At the HSE06 level, a (11-20)-oriented surface of Al3P2As [P3m1] (3.9-Å-thick slab) shows an E_vac − E_VBM of 6.38 eV. According to rSCAN, a (100)-oriented surface of ZrSe2 [Pca21] (13.3-Å-thick slab) has an E_vac − E_VBM of 4.28 eV. Measurements on ZrSe2 (P-3m1) find an ionisation energy of 6.12 eV (single crystal, (001) face, photoemission). At the PBEsol level, a (110)-oriented surface of sphalerite (ZnS) (9.5-Å-thick slab) shows an E_vac − E_VBM of 6.02 eV. In experiments on it, the ionisation energy is 7.5 eV ((110) face, photoemission). At the HSE03 level, a (110) film of InAs (about 9 Å thick, with N for the outermost As) (remark: doubtful: the k-mesh, or the interpolation on it, may be too coarse) shows an E_vac − E_VBM of 5.11 eV. At the HSE06@PBE level, a (110)-oriented surface of ordered Sn0.25Si0.25Ge0.5 [I-42d] (8.2 Å film with H-terminated surfaces) shows an E_vac − E_VBM of 4.86 eV. According to r2SCAN, a (11-20)-oriented surface of Al2NP [P3m1] (10.5-Å-thick slab) has an E_vac − E_VBM of 5.17 eV. According to LDA+SOC, an atomically thin sheet of ordered InTe0.5Se0.5 [P63mc] (2 layers thick) (remark: doubtful) has an E_vac − E_VBM of 5.06 eV. According to HSE06@PBE, a (10-10)-oriented surface of w-AlN (10.8-Å-thick slab) has an E_vac − E_VBM of 6.55 eV. When AlN (P63mc) is measured, the ionisation energy is 9.5 eV (air-exposed epitaxial film, unchanged after sputter and anneal, synchrotron ARUPS). At the LDA level, an atomically thin sheet of Sb2Se3 [Pnma] (2 layers thick) shows an E_vac − E_VBM of 5.23 eV. Experiment gives Sb2Se3 (orthorhombic, Pbnm setting, Pnma) an ionisation energy of 5.13 eV ((100) face, XPS valence band edge and secondary electron cut-off). According to r2SCAN, an atomically thin sheet of rhombohedral MoS2 (4 layers thick) (remark: doubtful) has an E_vac − E_VBM of 5.23 eV. Experiment gives MoS2 (2H monolayer, P63/mmc) an ionisation energy of 6.02 eV (monolayer, UPS). According to PBE, the (001) surface of Mg2ZnO3 [Immm] (9.1 Å film) has an E_vac − E_VBM of 4.39 eV. According to WC, a (10-10)-oriented surface of hexagonal-diamond Ge [P63/mmc] (13.9 Å film with H-terminated surfaces) has an E_vac − E_VBM of 4.15 eV.